Simulation summary

Within r2SCAN+U, tetragonal Sr<sub>2</sub>MnFeO<sub>6</sub> (space group P4/mmm, No. 123) is found to have a cell volume per atom of 11 Å³/atom. Ta2NbBi (space group Pmm2) (no spin) was studied in r2SCAN+rVV10, where its cell volume per atom equals 22 Å³/atom. Within DFT-r2SCAN, orthorhombic K<sub>2</sub>ZnO<sub>2</sub> (space group Ibam, No. 72) is found to have a cell volume per atom of 17 Å³/atom. rhombohedral BaPd(BO<sub>3</sub>)<sub>2</sub> (space group R-3, No. 148) was studied in r2SCAN+rVV10, where its cell volume per atom equals 12 Å³/atom. Zn2P2O7 (space group C2/c) was studied in DFT-r2SCAN, where its cell volume per atom equals 11 Å³/atom. Experiment gives it a volume of 10.96 Å³/atom (diffraction). Ca3Ni8Pd (space group R-3m) was studied in DFT-r2SCAN, where its cell volume per atom equals 15 Å³/atom. normal spinel MgAl<sub>2</sub>O<sub>4</sub> was studied in DFT-r2SCAN, where its cell volume per atom equals 9 Å³/atom. In the lab, MgAl2O4 (Fd-3m) shows a volume of 9.87 Å³/atom (diffraction). ilmenite-type TiSnO<sub>3</sub> (space group R-3, No. 148) was studied in HSE06+D3, where its cell volume per atom equals 15 Å³/atom. defect chalcopyrite HgGa2S4 (space group I-4) was studied in DFT-r2SCAN, where its cell volume per atom equals 23 Å³/atom. Experimentally, HgGa2S4 (I-4) has a volume of 22.21 Å³/atom (diffraction). monoclinic Ra<sub>2</sub>Pd<sub>2</sub>PtTl (space group Cm, No. 8) was studied in DFT-r2SCAN, where its cell volume per atom equals 29 Å³/atom. orthorhombic CaThPt<sub>3</sub> (space group Cmmm, No. 65) (without spin polarization) was studied in r2SCAN+rVV10, where its cell volume per atom equals 21 Å³/atom. Tb2Ni2Cd (space group P4/mbm) was studied in DFT-r2SCAN, where its cell volume per atom equals 20 Å³/atom. Within DFT-PBEsol, cubic PrP (space group Fm-3m, No. 225) is found to have a cell volume per atom of 25 Å³/atom. As measured, PrP (Fm-3m) has a volume of 25.15 Å³/atom (diffraction). Within DFT-PBEsol, rock-salt LaBi is found to have a cell volume per atom of 35 Å³/atom. tetragonal AcPdBi<sub>2</sub> (space group P4/nmm, No. 129) was studied in DFT-r2SCAN, where its cell volume per atom equals 30 Å³/atom. NaGdCu2P2 (space group P-3m1) was studied in DFT-r2SCAN, where its cell volume per atom equals 18 Å³/atom. LiBiO3 (space group C2/m) was studied in DFT-r2SCAN, where its cell volume per atom equals 13 Å³/atom. tetragonal LiLaTe<sub>2</sub> (space group I4<sub>1</sub>/amd, No. 141) was studied in r2SCAN+rVV10, where its cell volume per atom equals 32 Å³/atom. NaGa4 (space group I4/mmm) was studied in DFT-r2SCAN, where its cell volume per atom equals 20 Å³/atom. Experiment gives it a volume of 19.96 Å³/atom (diffraction). Within r2SCAN+rVV10, rhombohedral NaYTe<sub>2</sub> (space group R-3m, No. 166) is found to have a cell volume per atom of 31 Å³/atom. Within DFT-r2SCAN, cubic KNa<sub>2</sub>Sb (space group Fm-3m, No. 225) is found to have a cell volume per atom of 29 Å³/atom. Within DFT-r2SCAN, half-Heusler MgCuSn is found to have a cell volume per atom of 20 Å³/atom. In the lab, it shows a volume of 20.09 Å³/atom (diffraction). Within r2SCAN+rVV10, KZn₄P₃ (space group R3̄m, No. 166) is found to have a cell volume per atom of 20 Å³/atom. Experiment gives it a volume of 20.19 Å³/atom (200 K, diffraction). monoclinic Tl<sub>3</sub>SbO<sub>3</sub> (space group P2<sub>1</sub>/c, No. 14) was studied in r2SCAN+rVV10, where its cell volume per atom equals 23 Å³/atom.